DFT results

InN₄Ta₃ (space group No. 221), wavelength: 633, thickness: 10
functional: PBEsol, from the optical spectrum
plasma energy of the free electrons: 7.77 eV

KNiSbO4 (space group C2), (100) surface
functional: r2SCAN+U
ionization potential: 2.60 eV

Hf2Pd (space group I4/mmm)
functional: r²SCAN
formation energy: -0.53 eV per atom

W3MnB4 (space group Pmm2)
functional: r²SCAN
formation energy: -0.40 eV per atom

Ca₂CuO₈P₂ (space group No. 2)
functional: r2SCAN+U
density: 3.32 g/cm³
energy above competing phases: 10 meV/atom

HfSSi (space group No. 129)
functional: optB86b-vdW
volume: 16.5 Å³ per atom
experiment: volume 16.52 Å³/atom (diffraction)

Sr2PdHg (space group P21/m)
functional: r2SCAN+rVV10
net magnetic moment: 0.00 μB per atom

CuO₃Ta (space group No. 12), temperature: 300, mass of: Cu, mass: 254.0
functional: Boltzmann equation in the hybrid HSE06, with Cu's mass set to 254
mean lattice thermal conductivity at 300 K by the Boltzmann equation in HSE06, with one element's mass changed: 4.06 W/(m K)
lattice thermal conductivity in its best direction at 300 K by the Boltzmann equation in HSE06, with one element's mass changed: 6.73 W/(m K)
lattice thermal conductivity in its worst direction at 300 K by the Boltzmann equation in HSE06, with one element's mass changed: 2.56 W/(m K)
ratio of the best direction's lattice thermal conductivity to the worst's at 300 K by the Boltzmann equation in HSE06, with one element's mass changed: 2.63
mean lattice thermal conductivity with one isotope of each element at 300 K by the Boltzmann equation in HSE06, with one element's mass changed: 4.10 W/(m K)
mean width of the phonons, as a share of their frequency, at 300 K by the Boltzmann equation in HSE06, with one element's mass changed: 2.30 %